Calculated properties

Crystal & Space group & Case & Method & Remark & Result & measured \\
\hline
layered perovskite Sr2MoO4 & I4/mmm & - & LAK & doubtful: it includes the strain energy of another functional's geometry & heat of formation -2.77 eV atom⁻¹ & - \\
PtS2 & P63mc & - & PBE+D3(BJ) & - & K0 57 GPa & - \\
HfZr2N3 & P2/m & - & PBEsol & doubtful: it includes the strain energy of another functional's geometry & heat of formation -1.97 eV atom⁻¹ & - \\
ordered Sn0.5Ge0.5O2 & P2_1/c & +1.6% biaxial strain in the (001) plane & PBEsol & - & strain energy Es 6.581 meV/atom; direction-averaged in-plane stress σip (positive for tension) 6.515 GPa & - \\
β-MnO2 & P42/mnm & +1% uniaxial strain along [001] & revPBE & - & DOS within ~0.2 eV of EF 0.173 states/eV per atom; largest local spin magnetic moment μ_spin 2.437 μB & unstrained MnO2 (P42/mnm): ordered moment = 2.34 μB (for Mn) \\
NaNbS3 & R3c & - & r²SCAN & doubtful & electron effective mass m* 0.57 mₑ & - \\
Mo4FeS8 & F-43m & on the lattice of V4FeS8 & PBEsol & - & mean distance to the closest neighbouring atom 2.273 Å; Mo-site bond length averaged over the 6 nearest neighbours 2.417 Å & - \\
ordered Si0.5Ge0.5 & P-6m2 & - & r²SCAN & - & arithmetic mean of the Voigt and Reuss shear moduli 63.04 GPa; polycrystalline Young's modulus (Hill) 151.3 GPa; c11 179.2 GPa; c12 43.53 GPa; c13 26.77 GPa & - \\
ordered NiSi0.25Ge0.75 & Pm & +2% biaxial strain in the (100) plane & PBEsol & - & a 5.185 Å; cell parameter along the b axis 3.467 Å; unit-cell edge length c 5.814 Å; density 7.640 g/cm^3; mean distance to the closest neighbouring atom 2.317 Å; shortest Ge–neighbor distance in the first coordination shell 2.328 Å & - \\
Tl5VF8 & R-3m & - & r²SCAN & - & largest local spin magnetic moment μ_spin 1.850 μB & - \\
Si3GeSn2 & P3m1 & - & SCAN & - & volume per atom 24.8 Å³ per atom & - \\
tantalum monocarbide & Fm-3m & on the lattice of VC & LDA & - & DOS within ~0.2 eV of EF 0.255 states/eV per atom; average Fermi velocity 10.87 10⁵ m/s & - \\